Calculated properties

Within GGA-PBE, ordered In1.5Ga0.5S3 (space group #146) (remark: without LO-TO splitting) is found to have a highest zone-center phonon of 324 cm-1.

RuSi2 (space group #225) was studied in PET-OMat-S (machine-learned potential) (remark: without LO-TO splitting), where its highest zone-center phonon equals 290 cm-1.

When unstrained Sc2O3 (Ia-3) is measured, the highest zone-centre phonon is 669 cm⁻¹ (powder, Raman). Sc2O3 (space group R-3c) (-2% uniaxial strain along [1-100]) was studied in rigid-ion Morse (force field) (remark: without LO-TO splitting), where its highest zone-center phonon equals 766 cm-1.

In the lab, CdS (F-43m) shows a highest zone-centre phonon of 246 cm⁻¹ (film, 4.1 nm, 100 K, in situ resonant Raman). greenockite (cadmium(II) sulfide) (+2.4% biaxial strain in the (0001) plane) was studied in GGA-PBEsol (remark: without LO-TO splitting), where its highest zone-center phonon equals 286 cm-1.

Al3PAs2 (space group #44) (at 3 GPa) was studied in GFN1-xTB (tight binding) (remark: without LO-TO splitting), where its highest zone-center phonon equals 435 cm-1.

Within MACE-MPA-0 (machine-learned potential), Hf3Si3N8 (space group #5) (remark: without LO-TO splitting) is found to have a highest zone-center phonon of 856 cm-1.

Within GGA-PBEsol, antiperovskite Ca3SnO (space group #221) (+2.25% shear strain between [001] and [110]) (remark: without LO-TO splitting) is found to have a highest zone-center phonon of 300 cm-1.

Within rigid-ion Morse (force field), BaSrZr2O6 (space group Pmm2) (remark: doubtful; without LO-TO splitting) is found to have a highest zone-center phonon of 871 cm-1.

CoNiGeSi (space group #6) was studied in MACE-MPA-0 (machine-learned potential) (remark: without LO-TO splitting), where its highest zone-center phonon equals 338 cm-1.

Within PBE+U, CsCu3O2 (space group P-3m1) (remark: without LO-TO splitting) is found to have a highest zone-center phonon of 591 cm-1.

In the lab, unstrained GaAs (F-43m) shows a highest zone-centre phonon of 269.1 cm⁻¹ (polycrystal, 295 K, micro-Raman). zinc-blende gallium(III) arsenide (space group #216) (+1.5% biaxial strain in the (001) plane) was studied in GFN1-xTB (tight binding) (remark: without LO-TO splitting), where its highest zone-center phonon equals 208 cm-1.

Within EAM (force field), NiAl3 (space group I4/mmm) (remark: without LO-TO splitting) is found to have a highest zone-center phonon of 300 cm-1.